Within PBEsol, In3AlO6 [R3] (remark: without LO-TO splitting) is found to have a highest Γ-point phonon frequency of 627 cm⁻¹. Within PBE+SOC, tetragonal NaAgTe [P4/nmm, #129] (remark: without LO-TO splitting) is found to have a highest Γ-point phonon frequency of 135 cm⁻¹. In the lab, WS2 (P63/mmc) shows a highest zone-centre phonon of 438 cm⁻¹ (at 300 K, by infrared reflectance, on a pressed pellet). Within LDA+SOC, hexagonal tungsten disulfide (WS2) [P63/mmc, #194] (+4.5% axial strain in the [1-100] direction) (remark: without LO-TO splitting) is found to have a highest Γ-point phonon frequency of 432 cm⁻¹. An isolated sheet of HfSSe was studied in MACE-MPA-0 (machine-learned potential) (remark: without LO-TO splitting), where its highest Γ-point phonon frequency equals 326 cm⁻¹. rhombohedral lithium indium oxide (LiInO2) [R-3m, #166] (uniaxially strained by +1.5% along [0001], zero transverse strain) was studied in PBEsol (remark: without LO-TO splitting), where its highest Γ-point phonon frequency equals 480 cm⁻¹. Within PBEsol+D3(BJ), tetragonal ordered CdTe0.5Se0.5 [P-4m2, #115] (biaxial ε∥ = -3%, (001) plane) (remark: without LO-TO splitting) is found to have a highest Γ-point phonon frequency of 191 cm⁻¹. Within rev-vdW-DF2, cubic niobium nitride (NbN) [Fm-3m, #225] (in the unit cell of HfN) (remark: without LO-TO splitting) is found to have a highest Γ-point phonon frequency of 307 cm⁻¹. Within PBE, trigonal CSi3 [P3m1, #156] (+1% axial strain in the [0001] direction) (remark: without LO-TO splitting) is found to have a highest Γ-point phonon frequency of 684 cm⁻¹. Within SevenNet-l3i5 (machine-learned potential), rhombohedral Co2PtNi2 [R3m, #160] (remark: without LO-TO splitting) is found to have a highest Γ-point phonon frequency of 373 cm⁻¹. Within PBEsol, CuPt-ordered Ga0.5Al0.5As [R3m, #160] (remark: without LO-TO splitting) is found to have a highest Γ-point phonon frequency of 358 cm⁻¹. trigonal CdHgSeTe [P3m1, #156] was studied in PET-MAD-S 1.6 (machine-learned potential) (remark: without LO-TO splitting), where its highest Γ-point phonon frequency equals 171 cm⁻¹. In the lab, Si0.5Ge0.5 (diamond-type random alloy, Fd-3m) shows a highest zone-centre phonon of 490 cm⁻¹ (film, 300 K, Raman scattering). zinc-blende Si0.5Ge0.5 was studied in AM05 (remark: without LO-TO splitting), where its highest Γ-point phonon frequency equals 407 cm⁻¹. Within BLYP, an isolated sheet of bismuth telluride (Bi2Te3) (remark: without LO-TO splitting) is found to have a highest Γ-point phonon frequency of 130 cm⁻¹. Within SevenNet-l3i5 (machine-learned potential), rhombohedral scandium aluminate (ScAlO3) [R32, #155] (remark: without LO-TO splitting) is found to have a highest Γ-point phonon frequency of 670 cm⁻¹. trigonal ordered Hg0.5Mg0.5Se [P3m1, #156] was studied in PET-MAD-S 1.6 (machine-learned potential) (remark: without LO-TO splitting), where its highest Γ-point phonon frequency equals 272 cm⁻¹. monoclinic Sr2PtSeO6 [C2/m, #12] was studied in SevenNet-l3i5 (machine-learned potential) (remark: without LO-TO splitting), where its highest Γ-point phonon frequency equals 624 cm⁻¹. Experiment gives unstrained InSe (γ (3R), R3m) a highest zone-centre phonon of 225 cm⁻¹ (single crystal, A1 nonpolar mode, Raman scattering). Within PBE, tetragonal indium monoselenide (InSe) [I4/mcm, #140] (in the unit cell of InTe) (remark: without LO-TO splitting) is found to have a highest Γ-point phonon frequency of 204 cm⁻¹. A sheet of SnSe (+4.8% biaxial strain in its plane) was studied in PBE (remark: without LO-TO splitting), where its highest Γ-point phonon frequency equals 203 cm⁻¹. monoclinic SrSeS [Cc, #9] was studied in MACE-MPA-0 (machine-learned potential) (remark: without LO-TO splitting), where its highest Γ-point phonon frequency equals 304 cm⁻¹. Within PET-OMAD-S (machine-learned potential), InBSb2 [P3m1] (remark: without LO-TO splitting) is found to have a highest Γ-point phonon frequency of 501 cm⁻¹. 2H-gold (+5.4% shear, axes [1-100] and [0001]) was studied in EAM (force field) (remark: without LO-TO splitting), where its highest Γ-point phonon frequency equals 115 cm⁻¹. Within Tersoff (force field), trigonal ordered Ge0.75Si0.25 [P3m1, #156] (biaxial ε∥ = +1.2%, (0001) plane) (remark: without LO-TO splitting) is found to have a highest Γ-point phonon frequency of 429 cm⁻¹. monoclinic ScGa2AlO6 [Cm, #8] was studied in SevenNet-0 (machine-learned potential) (remark: without LO-TO splitting), where its highest Γ-point phonon frequency equals 718 cm⁻¹. Within PET-OMAD-S (machine-learned potential), trigonal ordered Si0.5Ge0.25Sn0.25 [P3m1, #156] (+3% biaxial strain parallel to (0001), zero out-of-plane strain) (remark: without LO-TO splitting) is found to have a highest Γ-point phonon frequency of 352 cm⁻¹.